First-principles data

With LAK, we obtain for tetragonal Y2InGa2N5 (space group I4mm) a computed smallest direct gap of 1.143 eV.

Calculations on orthorhombic SbInO3 (space group Pnma) (+1.2% shear strain between [010] and [001]) with evGW0@r2SCAN yield a computed smallest direct gap of 3.221 eV.

With HSE06@PBE, we obtain for trigonal MgHgZnS3 (space group P3m1) a computed smallest direct gap of 1.931 eV.

With r2SCAN+D3(BJ), we obtain for C15H7Cl2N4O2 (space group P21/c) (at 0.5 GPa) a computed smallest direct gap of 0.343 eV.

Calculations on trigonal MoSiGe (space group P3212) (+1.5% biaxial strain in the (11-20) plane, other dimensions held) with PBEsol (remark: doubtful: the gap is so narrow that the bands may be crossed or inverted) yield a computed smallest direct gap of 0.383 eV.

With HSE06, we obtain for UCdO4 (space group Cmmm) (+2.4% uniaxial strain along [001], other dimensions held) a computed smallest direct gap of 3.852 eV.

With GW (G0W0 from r2SCAN), we obtain for C6H4INO (space group P21) a computed smallest direct gap of 2.129 eV.

Calculations on Pb2CdSnTe4 (space group R3m) (at 0.5 GPa) with SCAN yield a computed smallest direct gap of 0.692 eV.

With DD-r2SCANH, we obtain for monoclinic C10H10Cl4N2Pt (space group C2/m) (at 3 GPa) a computed smallest direct gap of 3.114 eV.

Calculations on triclinic C28H26Sn2 (space group P-1) with M08-SO yield a computed smallest direct gap of 3.741 eV.

With HSE06, we obtain for InGa2Al3As6 (space group P3m1) (+0.8% uniaxial strain along [11-20]) a computed smallest direct gap of 1.335 eV, a hole mass (harmonic mean over directions) of 0.278 m_e, an energy relative to the unstrained cell of 0.087 meV/atom and a uniaxial stress, positive in tension of 1.194 GPa.

With DD-r2SCANH, we obtain for rhombohedral SrZnC2O6 (space group R-3) a computed smallest direct gap of 9.047 eV.

With revM06, we obtain for NiAs-type BaO (space group P63/mmc) (-2.4% biaxial strain in the (11-20) plane) a computed smallest direct gap of 5.384 eV and a median energy of the optical transitions of 11.12 eV. As measured, unstrained BaO (NaCl type, Fm-3m) has a smallest direct gap of 3.98 eV (single crystal, 2 K, direct gap at X point).

Calculations on triclinic C5H13N3O3 (space group P-1) with LDA yield a computed smallest direct gap of 3.598 eV.

With HSE06, we obtain for trigonal MgCdHg2Se4 (space group P3m1) (-3% biaxial strain in the (0001) plane) a computed smallest direct gap of 0.505 eV.

With HSE06, we obtain for tetragonal LiGa3As2Se2 (space group P-4m2) a computed smallest direct gap of 1.619 eV and a hole mass (harmonic mean over directions) of 0.295 m_e.

Calculations on NiAs-type MgTe (space group P63/mmc) (-0.5% uniaxial strain along [1-100]) with WC yield a computed smallest direct gap of 1.950 eV. In experiments on unstrained MgTe (F-43m), the band gap is 3.6 eV.

Calculations on SiCl4 (space group I-43m) (at 1.5 GPa) with DD-r2SCANH yield a computed smallest direct gap of 9.850 eV.

Calculations on monoclinic barium orthosilicate (Ba2SiO4) (space group P21/m) with HSE06 yield a computed smallest direct gap of 6.052 eV.

With HSE06, we obtain for monoclinic Pb4Sn2S3Se3 (space group Cm) a computed smallest direct gap of 0.598 eV.

With LDA, we obtain for triclinic C7H5I2NO2 (space group P-1) a computed smallest direct gap of 2.621 eV.

With LDA, we obtain for rhombohedral Pb2Zn3STe4 (space group R3m) a computed smallest direct gap of 0.254 eV.

With HSE06, we obtain for LiC2S2 (space group C2/m) a computed smallest direct gap of 2.095 eV and a hole mass (harmonic mean over directions) of 0.838 m_e.

With M06-SX, we obtain for cubic HfFe2Ge (space group Fm-3m) a computed smallest direct gap of 2.358 eV and a hole mass (harmonic mean over directions) of 0.316 m_e.